Crystal & Space group & Case & Theory & Remark & Result & expt. \\
\hline
NiFe & - & film with its surfaces parallel to the (110) planes, ~9 Å slab cut parallel to the {100} planes of the cubic parent structure & DFT (PBEsol) & - & density of states within about 0.2 eV of the Fermi energy 0.860 states/eV per atom; largest local magnetic moment (spin contribution) 2.958 μB & - \\
orthorhombic AlAs & Cmc2$_{1}$, orthorhombic & neutral missing aluminum atom (v$_\text{Al}$), -1% biaxial (10$\bar{1}$0) strain, 32-atom supercell, Al-rich conditions & DFT (PBEsol) & - & defect formation energy 3.98 eV & - \\
Mg3Au & P63/mmc & (0001) surface, 8.5 Å film & r2SCAN+rVV10 & - & electron work function 3.33 eV & - \\
trigonal HfSn$_{3}$S$_{8}$ & P$\bar{3}$m1, trigonal & two-dimensional crystal, 1L nanosheet & HSE06@PBE & - & ionization energy 7.39 eV & - \\
monoclinic Mg$_{2}$GeSiN$_{4}$ & Pc, monoclinic & - & DFT (PBEsol) & - & average nearest-neighbor distance around Ge (CN = 4) 1.864 Å & - \\
monoclinic MgZnGe$_{2}$O$_{6}$ & Cm, monoclinic & - & hybrid DFT (HSE06) & - & theoretical bandgap energy 3.56 eV & - \\
Mg2ZnO3 & - & (10-10) film, about 10 Å thick ({211} on the underlying cubic axes) & PBE+D3 & doubtful: the gap is so narrow that the bands may be crossed or inverted & theoretical bandgap energy 0.10 eV & - \\
delta-CsPbI$_{3}$ & - & (010) slab, 7.1 Å thick film & DFT (PBEsol) & - & ionization energy 5.88 eV & CsPbI3 (orthorhombic perovskite, Pnma): ionisation energy 6.25 eV (film, UPS with fitted band onset) \\
CsKMnH6 & F-43m & (110) surface, 12.0 Å film & MACE-MPA-0 (machine-learned potential) & - & surface energy per unit area 0.25 J/m2 & - \\
tetragonal ordered Zn$_{0.5}$Cd$_{0.5}$O & P4/mmm, tetragonal & (110) slab, 4.5 Å thick film & r2SCAN+D4 & - & ionization energy 4.72 eV & - \\
PtCoCu4Ni2 & P4/mmm & - & EAM (force field) & - & volume 11.5 Å³ per atom & - \\
LaAgF4 & R-3m & (11-20) surface, 4.1 Å film & HSE06@PBE & - & theoretical bandgap energy 5.46 eV & - \\
zinc-blende HfC & F-43m & (110) surface, 5.3 Å film & DFT (PBEsol) & - & ⟨d$_{NN}$⟩ 2.102 Å; film thickness measured between the outermost atomic centers 3.407 Å; minimum nearest-neighbour distance 2.097 Å & - \\
monoclinic Ge$_{2}$BiSb$_{3}$Te$_{8}$ & Pm, monoclinic & - & DFT (LDA) & doubtful: the gap is so narrow that the bands may be inverted & hole eff. mass (directional harmonic avg.) 0.151 m_0 & - \\
tetragonal Hf$_{3}$Ge$_{2}$ & P4/mbm, tetragonal & (100) slab, 10.7 Å thick film & DFT (PBEsol) & - & electron work function 3.95 eV & - \\
zinc-blende Si$_{0.5}$Ge$_{0.5}$ & - & (110) slab, H-passivated thin film, t = 7.9 Å & DFT (LDA) & - & electron affinity 3.54 eV & - \\